{"formula": "CsRb3Pd2H8", "sg": "P-4", "case": "at 4 GPa", "xc": "SCAN", "average volume per atom [Å^3/atom]": 17.9}
{"formula": "Ti2SnSiO8", "sg": "Imm2", "xc": "PBEsol", "ΔEf [eV/atom]": -2.59}
{"formula": "Sc2PdSb3", "sg": "P-4m2", "case": "under biaxial strain of +1.5% in the (001) plane", "xc": "PBEsol", "DOS near EF (about ±0.2 eV) [states/eV per atom]": 0.705, "average of the two in-plane principal stresses (tension taken as positive) [GPa]": 1.694}
{"formula": "CSe2", "sg": "Pa-3", "xc": "rVV10", "direction-averaged hole mass mh (harmonic mean) [m₀]": 1.056}
{"formula": "ordered Mg0.25Zn0.75Se", "sg": "P-43m", "xc": "HSE06", "effective mass of electrons [m₀]": 0.15}
{"formula": "Fe3Ge", "sg": "Pm-3n", "xc": "PBEsol", "magnetization M [μB per atom]": 1.71, "observed": "Fe3Ge (P63/mmc): net moment 1.64 μB/atom (give or take 0.09, at 5 K, by vibrating-sample magnetometry, on a polycrystal)"}
{"formula": "Fe5Co2", "sg": "C2/m", "case": "uniaxial strain ∥ [010]: +1.5%", "xc": "PBEsol", "DOS near EF (about ±0.2 eV) [states/eV per atom]": 0.684, "degree of spin polarisation around EF [%]": -16.98, "maximum spin magnetic moment on a single atom [μB]": 2.542, "E_strain [meV per atom]": 1.412, "tension-positive uniaxial stress [GPa]": 2.869}
{"formula": "LaSnTe3", "sg": "P-31m", "xc": "r2SCAN+D3(BJ)", "ΔEf [eV/atom]": -0.93}
{"formula": "C12H14Cl2N2O8", "sg": "P-1", "case": "at 3 GPa", "xc": "r2SCAN+D3(BJ)", "average volume per atom [Å^3/atom]": 8.7, "observed": "C12H14Cl2N2O8 (P-1) at ambient pressure: volume 10.17 Å³/atom (120 K, diffraction)"}
{"formula": "NbVBr6", "sg": "P-31m", "xc": "LAK", "calculated bandgap [eV]": 0.42}
{"formula": "Cs2CoSeSF", "sg": "Cm", "xc": "HSE06", "cell parameter a [angstrom]": 6.476, "unit-cell edge length b [angstrom]": 3.742, "lattice parameter c [angstrom]": 11.52, "density [g/cm³]": 5.411, "⟨dNN⟩ [angstrom]": 2.664, "β (conventional cell) [deg]": 89.95}
{"formula": "Cu2In3Bi", "sg": "Fmm2", "xc": "PET-OMat-S (machine-learned potential)", "lowest optical phonon frequency at Γ (imaginary shown as negative) [cm-1]": 54.67}